DFT results

[EV93] SiO2 (space group C2), -1.5% uniaxial strain along [100]: ε∞ (isotropic average) = 2.014, static refractive index n(0) averaged over directions = 1.419 [experiment: unstrained SiO2 (phase not stated): electronic permittivity 2.3 (square of refractive index); unstrained SiO2 (quartz, P3121): refractive index 1.553 (at 589.3 nm, 293 K)]
[r2SCAN+D3(BJ)] CsKAs2O4 (space group C2): ε∞ (isotropic average) = 3.117, static refractive index n(0) averaged over directions = 1.766
[SG4] strontium calcium magnesium oxide Sr2CaMgO4 (space group I-4m2): ε∞ (isotropic average) = 3.870, static refractive index n(0) averaged over directions = 1.967, birefringence (ne − no) = -0.025
[PBEsol] ordered Ga0.8Al0.2N (space group I-4): ε∞ (isotropic average) = 5.640, static refractive index n(0) averaged over directions = 2.375, birefringence (ne − no) = -0.001 [experiment: Ga0.8Al0.2N (alloy, P63mc): electronic permittivity 4.65 (film, along c, infrared reflectance fit)]
[PBEsol] zinc selenide ZnSe, uniaxial strain ∥ [001]: +3%, transverse dimensions constant (remark: doubtful): ε∞ (isotropic average) = 7.543, static refractive index n(0) averaged over directions = 2.746 [experiment: unstrained ZnSe (F-43m): electronic permittivity 6, refractive index 2.44 (at 2000 nm, 298 K)]
[PBEsol] potassium zinc antimonide K4ZnSb2 (space group R-3m) (remark: doubtful): ε∞ (isotropic average) = 5.319, average lattice thermal conductivity at room temperature = 0.825 W/mK, phonon thermal conductivity perpendicular to the c-axis at room temperature = 0.867 W/mK, κL along the c axis at room temperature = 0.741 W/mK, κl,avg (300 K, no isotope scattering) = 0.826 W/mK, static refractive index n(0) averaged over directions = 2.306
[r2SCAN+D4] InAgAt4 (space group I-4), biaxially strained by +0.8% in the (001) plane: ε∞ (isotropic average) = 4.921, static refractive index n(0) averaged over directions = 2.218
[PBEsol] Cd3MgSe2Te2 (space group Cmm2) (remark: doubtful): ε∞ (isotropic average) = 7.502, average lattice thermal conductivity at room temperature = 3.675 W/mK, κl,avg (300 K, no isotope scattering) = 3.728 W/mK, static refractive index n(0) averaged over directions = 2.739
[r2SCAN+D3(BJ)-ATM] orthorhombic TaLaO4: ε∞ (isotropic average) = 4.692, static refractive index n(0) averaged over directions = 2.166 [experiment: TaLaO4 (monoclinic P21/c): electronic permittivity 4.63 (ceramic, 300 K, infrared reflectivity fit)]
[r2SCAN+D3(BJ)] rock-salt CaO (space group Fm-3m): ε∞ (isotropic average) = 3.530, static refractive index n(0) averaged over directions = 1.879, birefringence (ne − no) = 0.000 [experiment: electronic permittivity 3.4 (square of refractive index), refractive index 1.837 (single crystal, at 589 nm, 298 K)]
[LDA] Lu2CN2O2 (space group P-3m1): ε∞ (isotropic average) = 4.247, static refractive index n(0) averaged over directions = 2.061, birefringence (ne − no) = 0.329
[GAM] Cs2Ge2O3 (space group R-3m) (remark: doubtful): ε∞ (isotropic average) = 4.452, static refractive index n(0) averaged over directions = 2.110
[r2SCAN] SnO2 (space group Ibam): ε∞ (isotropic average) = 3.413, static refractive index n(0) averaged over directions = 1.847 [experiment: SnO2 (rutile, P42/mnm): electronic permittivity 4 (directional average); SnO2 (tetragonal, P42/mnm): refractive index 1.997 (293 K)]
[r2SCAN] calcium tin sulfide Ca2SnS3 (space group Immm) (remark: doubtful: the cell's symmetry or starting geometry may have kept it from a lower structure): ε∞ (isotropic average) = 7.938
[r2SCAN+D3(BJ)] scandium lithium sulfide ScLiS2 (space group R-3m): ε∞ (isotropic average) = 4.829, static refractive index n(0) averaged over directions = 2.197, birefringence (ne − no) = -0.462
[EV93] PbNa2Se2O8 (space group R-3m): ε∞ (isotropic average) = 3.115, static refractive index n(0) averaged over directions = 1.765, birefringence (ne − no) = -0.113
[r2SCAN] Sc3Al3PNO6 (space group Cm): ε∞ (isotropic average) = 5.175, static refractive index n(0) averaged over directions = 2.275
[r2SCAN] AlAgSiTeSe3 (space group P1): ε∞ (isotropic average) = 6.741, static refractive index n(0) averaged over directions = 2.596
[PBEsol] Hg2LiBSe4 (space group I-4), +3% (001) biaxial strain, out-of-plane dimension fixed (remark: doubtful): ε∞ (isotropic average) = 10.26, static refractive index n(0) averaged over directions = 3.203
[r2SCAN] CdZn3Te4 (space group Amm2): ε∞ (isotropic average) = 7.817, static refractive index n(0) averaged over directions = 2.796
[PBEsol] zinc aluminum bismuth oxide Zn2AlBiO6 (space group R3) (remark: doubtful): ε∞ (isotropic average) = 6.047, static refractive index n(0) averaged over directions = 2.459
[PBEsol] AuLa2LiO2Se2 (space group P-4m2), biaxially strained by +0.8% in the (001) plane (remark: doubtful): ε∞ (isotropic average) = 7.921, static refractive index n(0) averaged over directions = 2.814
[PBEsol] FrRbK2OBr2 (space group I4mm) (remark: doubtful): ε∞ (isotropic average) = 3.007, static refractive index n(0) averaged over directions = 1.734
[PBEsol] indium gallium aluminum nitride InGa2Al2N5 (space group R3m) (remark: doubtful): ε∞ (isotropic average) = 5.929, average lattice thermal conductivity at room temperature = 74.09 W/mK, phonon thermal conductivity perpendicular to the c-axis at room temperature = 95.58 W/mK, κL along the c axis at room temperature = 31.10 W/mK, κl,avg (300 K, no isotope scattering) = 79.12 W/mK, static refractive index n(0) averaged over directions = 2.435